DFT results

At the vdW-DF3-opt2 level, SrAg2Te2 (I4/mmm) shows a formation enthalpy of -0.7 eV per atom. According to hybrid DFT (HSE06), Rb5AuI4 (I4/mmm) (on the lattice of Cs5AuI4) has a theoretical minimum direct energy gap of 3.495 eV. At the BLYP+D3 level, elemental chlorine (Cl) (Cmce) (at 8 GPa) shows a volume of 21 Å³/atom. When Cl (Cmce) at ambient pressure is measured, the volume is 27.53 Å³/atom (22 K, diffraction). According to rVV10, TeSe3O8 (Pm) has a formation enthalpy of -0.8 eV per atom. At the DFT (r2SCAN) level, Hf4RhIn (P4/mmm) (+1.2% biaxial strain in the (001) plane) shows an εzz (z normal to the (001) plane) of -1.928 %. According to DFT (PBEsol), LaNaOTe (P4/nmm) has a bulk modulus of 54 GPa. According to DFT (PBEsol), WIr3O8 (R-3) (remark: doubtful) has a room-temperature resistivity of 38 μΩ cm. According to DD-RSH-CAM, Cs2BaCd2Se4 (C2/m) (+3.6% uniaxial strain along [100]) has a theoretical energy gap of 3.1 eV. According to DD-RSH-CAM+SOC, Tl2CdZnF6 (P4/mmm) (-1.2% biaxial strain in the (001) plane) has a theoretical energy gap of 6.4 eV. At the DFT (r2SCAN) level, Ag2CdSiTe4 (I-42m) (remark: without LO-TO splitting) shows a highest optical phonon frequency at Γ of 346 cm-1. At the hybrid DFT (HSE06) level, KMgBiBr6 (P312) shows a volume of 36 Å³/atom. At the hybrid DFT (HSE06) level, HfTiS2Se2 (C2/m) shows a theoretical minimum direct energy gap of 0.622 eV. At the hybrid DFT (HSE06) level, Ni2MoWGe4Si4 (C222) (on the lattice of Ti2MoWGe4Si4) shows an electronic DOS in a window of about ±0.4 eV centered on the Fermi energy of 0.487 states/eV per atom. According to r2SCAN+D3(BJ), TaPt2S5Te (Cm) (remark: doubtful: two programs disagree under rVV10) has an a-axis length of 13.23 Å. According to hybrid DFT (HSE06), CaIrMnSi2 (I-4m2) has a total magnetic moment per atom of 0.6 Bohr magnetons per atom. At the TM level, Si2MoVN4 (P3m1) shows a volume of 10 Å³/atom. According to LAK, Pt3SiGe (Cmcm) (remark: doubtful: it includes the strain energy of another functional's geometry) has an enthalpy of mixing ΔH_mix from the Cmcm end members Pt3Ge2 and Pt3Si2 of -12.82 meV atom⁻¹. At the DFT (PBEsol) level, AuVS2 (R-3m) shows a formation enthalpy of -0.7 eV per atom. According to DFT (LDA), W5Fe (P4/mmm) has a formation enthalpy of 0.1 eV per atom. At the PBEsol+U level, LaMg6In2 (P4/mmm) shows a volume of 24 Å³/atom. At the vdW-DF3-opt2 level, Rb2CdF2Cl2 (I4/mmm) (at 4.5 GPa) shows a min. optical phonon freq. at Γ (imag. as negative) of 59.72 cm-1. At the DFT (r2SCAN) level, Zr2AgAuZn2 (Amm2) shows an electronic DOS in a window of about ±0.4 eV centered on the Fermi energy of 0.566 states/eV per atom, a maximum zone-centre phonon frequency ω_max of the modelled cell of 228.4 cm-1 and an enthalpy of mixing ΔH_mix from the P-6m2 end members ZrAgZn and ZrAuZn of -1.985 meV atom⁻¹. At the DFT (r2SCAN) level, Ru2Cu (R32) shows a basal-plane resistivity due to electron-phonon scattering at 300 K of 89.62 μΩ cm, a phonon contribution to the c-axis resistivity at 300 K of 111.7 μΩ cm, an EPC constant λ of 0.869 and an electron MFP at 300 K of 1.573 nm. At the DFT (r2SCAN) level, SrHe2TiF6 (Fm-3m) (remark: without LO-TO splitting) shows a highest optical phonon frequency at Γ of 641 cm-1.